First-principles data

ReO3-type MoO$_{3}$ (Pm$\bar{3}$m) / BLYP+U (remark: without LO-TO splitting) / ω$_{max}$(Γ): 507 cm-1; vs expt.: MoO3 (alpha, orthorhombic layered, Pnma): highest zone-centre phonon = 992 cm⁻¹ (300 K, micro-Raman)
Ge$_{2}$N$_{2}$O (Cmc2$_{1}$) / GGA-PBEsol (remark: without LO-TO splitting) / ω$_{max}$(Γ): 882 cm-1
CaF2-type CoSi$_{2}$, (110) biaxial strain, ε = -0.75% / GGA-PBEsol (remark: without LO-TO splitting) / ω$_{max}$(Γ): 355 cm-1
Al$_{2}$Sc$_{3}$N$_{5}$ (I4/mmm) / GGA-PBE (remark: without LO-TO splitting) / ω$_{max}$(Γ): 774 cm-1
Cu$_{2}$ClBr (Amm2) / PET-MAD-S 1.6 (machine-learned potential) (remark: without LO-TO splitting) / ω$_{max}$(Γ): 202 cm-1
SiGe (R$\bar{3}$m) / GFN1-xTB (tight binding) (remark: without LO-TO splitting) / ω$_{max}$(Γ): 436 cm-1; vs expt.: Si0.5Ge0.5 (diamond-type random alloy, Fd-3m): highest zone-centre phonon = 490 cm⁻¹ (film, 300 K, Raman scattering)
ScLu$_{3}$S$_{4}$ (Pm$\bar{3}$m) / SevenNet-0 (machine-learned potential) (remark: without LO-TO splitting) / ω$_{max}$(Γ): 287 cm-1
hcp Cu (P63/mmc), +2% biaxial strain in the (0001) plane / r²SCAN (remark: without LO-TO splitting) / ω$_{max}$(Γ): 248 cm-1